Calculated properties

PBEsol gives LiZnPO₄ (I4̄, no. 82) a V/N of 12 Å^3/atom. Measurements on LiZnPO4 (Cc) find a volume of 12.02 Å³/atom (diffraction).

r2SCAN gives the (001) surface of Ge₂Si₃ (C2/c, no. 15) (slab thickness 9.3 Å, H-passivated) a calculated minimum direct band gap of 2.099 eV.

BLYP gives the (001) surface of LaZrCu (Cmcm, no. 63) (12.3 Å thin film) a density of states within about 0.2 eV of the Fermi energy of 1.193 states/eV per atom.

vdW-DF predicts that AgSn₄ (Ccce, no. 68) has a ΔHf of 0.1 eV atom⁻¹.

LDA gives Nb₂Fe (I4/mcm, no. 140) a density of states within about 0.2 eV of the Fermi energy of 1.087 states/eV per atom.

optB88-vdW gives PtPd₁₂Bi₃ (P4/mmm, no. 123) a density of states within about 0.4 eV of the Fermi energy of 0.769 states/eV per atom.

r2SCAN+SOC gives SrPtGa (P6₃/mmc, no. 194) a density of states within about 0.4 eV of the Fermi energy of 0.559 states/eV per atom.

PBEsol predicts that a Ge_Si center in tetragonal SiS₂ (I4̄2d, no. 122) (1 out of 16) has a substitution energy of 1.0 eV.

r2SCAN gives the (100) surface of Ca₂Pd₂Au₃ (C2/m, no. 12) (13.4 Å thin film) a work function of 3.4 eV.

r2SCAN gives Rb₂ScAgF₆ (Fm3̄m, no. 225) a calculated width of the largest electronic gap close to EF of 3.686 eV and a calculated electronic gap between occupied and empty levels of 3.686 eV.

r2SCAN predicts that a neutral Ti_Cr center in Ti₂CrMoC₄ (P1̄, no. 2) (periodic cell with 32 atoms) has a density of states within about 0.4 eV of the Fermi energy of 0.289 states/eV per atom, a spin polarisation in the vicinity of the Fermi level of -4.23 %, a total magnetic moment per cell of 2.108 μ_B and a maximum atom-resolved spin moment of 2.046 μ_B.

r2SCAN+D3(BJ) gives HfTiTe₄ (P2/m, no. 10) (remark: doubtful) a density of states within about 0.4 eV of the Fermi energy of 0.349 states/eV per atom.